First-principles data

We ran PET-OMat-S (machine-learned potential) on Ga5NAs3P [R3m] (remark: without LO-TO splitting) and found that its ω_max(Γ) is 547 cm-1. When Hf₃Ru₄Sb [R3̄m] is calculated with SevenNet-0 (machine-learned potential) (remark: without LO-TO splitting), the ω_max(Γ) is 160 cm-1. When Au₃Mg₄ [I4/mmm] is calculated with PET-OMat-S (machine-learned potential) (remark: without LO-TO splitting), the ω_max(Γ) is 302 cm-1. When Ac₂LiOsSe₆ [Fm3̄m] is calculated with SevenNet-0 (machine-learned potential) (remark: without LO-TO splitting), the ω_max(Γ) is 291 cm-1. We ran MACE-MPA-0 (machine-learned potential) on Ga₂Rh [P4/mmm] (remark: without LO-TO splitting) and found that its ω_max(Γ) is 233 cm-1. When B₄Nb [Immm] is calculated with DFT-PBEsol (remark: without LO-TO splitting), the ω_max(Γ) is 822 cm-1. We ran SevenNet-l3i5 (machine-learned potential) on Co₄Ga₂NiRh [R3̄m] (remark: without LO-TO splitting) and found that its ω_max(Γ) is 248 cm-1. When Sc4ZrCd5 [P4/mmm] is calculated with hybrid DFT (HSE06) (remark: without LO-TO splitting), the ω_max(Γ) is 200 cm-1. We ran MACE-MPA-0 (machine-learned potential) on B₂Cr₂Pd [Immm] (remark: not the ground state; without LO-TO splitting) and found that its ω_max(Γ) is 875 cm-1. Experimentally, BrCN (Pmmn) at ambient pressure has a highest zone-centre phonon of 2190 cm⁻¹ (polycrystal, 78 K, Raman). We ran PET-OMAD-S+D3(BJ) (machine-learned potential) on BrCN [I4mm] (at p = 4 GPa) (remark: without LO-TO splitting) and found that its ω_max(Γ) is 2224 cm-1. We ran MACE-MPA-0 (machine-learned potential) on Fe4Ni2InGa [P-4m2] (remark: without LO-TO splitting) and found that its ω_max(Γ) is 252 cm-1. We ran DFT-PBEsol on PdPt₅V₄ [P4/mmm] (remark: without LO-TO splitting) and found that its ω_max(Γ) is 316 cm-1.